| Crystal | Space group | Case | observed | Functional | Remark | Result |
|---|---|---|---|---|---|---|
| NaAg2SbBr6 | R3 | neutral Ag vacancy (site 2 of 2), 30-atom cell | - | r2SCAN meta-GGA | - | mean outward relaxation of the nearest neighbours around the defect 0.059 Å; largest displacement magnitude among host-lattice atoms 0.257 Å |
| Fe₃Pt₄Ni | No. 51 | Mn at the Fe position (site 2 of 3), substituted fraction x = 1/12 | - | r2SCAN+rVV10 | doubtful: the cells may differ in a second way, such as a distortion that only some of them made, so their differences needn't come from the stated change | near-Fermi-level density of states (DOS, window half-width ≈ 0.4 eV) 0.613 states/eV per atom |
| MgC2 | P42/mnm | S substituting for Mg, 1 in 16 | - | MVS | - | computed largest eigenvalue gap in the neighborhood of the Fermi level 2.115 eV; computed highest occupied to lowest unoccupied eigenvalue gap 2.115 eV |
| Ti₃Ni₄ | No. 148 | - | - | SOGGA | - | near-Fermi-level density of states (DOS, window half-width ≈ 0.4 eV) 0.900 states/eV per atom |
| Ni₅O₈ | No. 166 | - | - | PBEsol+DMFT | - | largest lasting magnetic moment of any d shell in the paramagnetic regime 1.839 μ_B; largest equal-time local magnetic moment of any d shell 1.892 μ_B |
| monoclinic hafnium oxide | - | (110) facet, 10.8 Å thick layer | - | HSE12 | doubtful: it includes the strain energy of another functional's geometry | E_surf 1.52 J m-2 |
| SrPdMnGe₂ | No. 119 | (100) facet, 4.3 Å thick layer | - | HISS | - | computed VBM–CBM gap 0.00 eV |
| CuSnAsS₄ | No. 74 | neutral missing S atom (2-fold site), supercell size: 28 atoms | - | HSE06 hybrid DFT | - | computed largest eigenvalue gap in the neighborhood of the Fermi level 0.501 eV; computed highest occupied to lowest unoccupied eigenvalue gap 0.501 eV |
| Cs₂Te₃ | No. 71 | Se at the Te position (4-fold site), substituted fraction x = 1/21 | - | PET-OMat-S (machine-learned potential) | - | substitutional energy 0.23 eV |
| NbW₂Mo₈ | No. 12 | (001) facet, 11.9 Å thick layer | - | DFT (PBEsol) | - | workfunction 4.05 eV |
| MoFe2Al | Fm-3m | (110) surface, 4.1 Å film | - | DFT-LDA | not the ground state; doubtful: it includes the strain energy of another functional's geometry | E_surf 2.75 J m-2 |
| HfAsP | No. 129 | vanadium at the Hf position, substituted fraction x = 1/8 | - | r2SCAN+SOC | - | near-Fermi-level density of states (DOS, window half-width ≈ 0.4 eV) 0.306 states/eV per atom |
| MnAl | P4/mmm | (101) surface, 12.8 Å film | - | mBEEF | - | net spin moment 1.41 μB per atom |
| Ba₂ThS₆ | No. 137 | (100) facet, 5.5 Å thick layer | bulk Ba2ThS6 (P42/nmc): band gap 2.46 eV (optical measurement) | HSE06 hybrid DFT | - | computed VBM–CBM gap 2.94 eV |
| Zn10STe9 | P1 | neutral Te vacancy (site 6 of 9), 40-atom cell | - | HSE06 hybrid DFT | - | mean outward relaxation of the nearest neighbours around the defect -0.059 Å; largest displacement magnitude among host-lattice atoms 1.349 Å |
| Hf₃CuGa₃ | No. 12 | Zr at the Hf position (9-fold site), substituted fraction x = 1/18 | - | r2SCAN meta-GGA | - | near-Fermi-level density of states (DOS, window half-width ≈ 0.4 eV) 0.528 states/eV per atom |